DFT results

Within r2SCAN+rVV10, Li3TaS4 (I-42m, No. 121) is found to have a volume of 21 Å³/atom.

lead bismuth oxyiodide (C2/m, No. 12) was studied in r2SCAN+rVV10, where its volume equals 23 Å³/atom.

PbThOS2 (P4/nmm, No. 129) was studied in r2SCAN+rVV10, where its volume equals 21 Å³/atom.

Within PBE, VMnB8 (P2_12_12, No. 18) is found to have a volume of 7 Å³/atom.

CeRhAs (Pnma, No. 62) was studied in r2SCAN, where its volume equals 20 Å³/atom. In experiments on it, the volume is 19.92 Å³/atom (diffraction).

BePO3F (P31c) was studied in HSE06, where its volume equals 17 Å³/atom.

RbCaI3 (Pnma) was studied in r2SCAN+rVV10, where its volume equals 41 Å³/atom.

UCm2O5 (R-3m) was studied in r2SCAN, where its volume equals 14 Å³/atom.

CrAs2O7 (C2/c, No. 15) was studied in r2SCAN+U, where its volume equals 9 Å³/atom.

Within r2SCAN, Sr2Fe(CN)2 (I4/mmm, No. 139) is found to have a volume of 17 Å³/atom.

Within PBE, V6BeAl (Pm-3, No. 200) is found to have a volume of 13 Å³/atom.

Within r2SCAN, KTaS2 (P6_3/mmc, No. 194) is found to have a volume of 20 Å³/atom.

Li2ZrTeO6 (R3, No. 146) was studied in PBE, where its volume equals 11 Å³/atom. Experimentally, Li2ZrTeO6 (R3) has a volume of 10.69 Å³/atom (diffraction).

SrPd2AuAl2 (Cmmm, No. 65) was studied in r2SCAN, where its volume equals 19 Å³/atom.

ZrTiAs (Pnma, No. 62) was studied in r2SCAN, where its volume equals 18 Å³/atom.

Within HSE06, SrCaMgP2 (Cmc2_1, No. 36) is found to have a volume of 25 Å³/atom.

iron oxyhydroxide (R3m, No. 160) was studied in r2SCAN+U+rVV10, where its volume equals 9 Å³/atom. In the lab, FeO(OH) (Cmc21) shows a volume of 9.32 Å³/atom (diffraction).

Within r2SCAN, ReCoNi2 (Pmmn, No. 59) (no spin) is found to have a volume of 11 Å³/atom.

AlOF (Cmcm) was studied in HSE06+D3, where its volume equals 11 Å³/atom.

Within r2SCAN, MoSI (P21/m) is found to have a volume of 27 Å³/atom.

Within r2SCAN, BaPbF4 (P4/mmm, No. 123) is found to have a volume of 19 Å³/atom.

Li2AlMoO4 (Pc) was studied in r2SCAN+U, where its volume equals 9 Å³/atom.

GdOsIr (Imma) was studied in r2SCAN, where its volume equals 18 Å³/atom.

Within HSEsol, strontium hydride (Fm-3m, No. 225) is found to have a volume of 16 Å³/atom. When SrH2 (Pnma) is measured, the volume is 14.93 Å³/atom (293 K, diffraction).